formula	system	theory	V/N [Å^3/atom]	measured
wurtzite indium(III) nitride	under uniaxial strain of -0.5% in the [0001] direction	PET-OMat-S (machine-learned potential)	16.0	unstrained InN (P63mc): volume 15.39 Å³/atom (diffraction)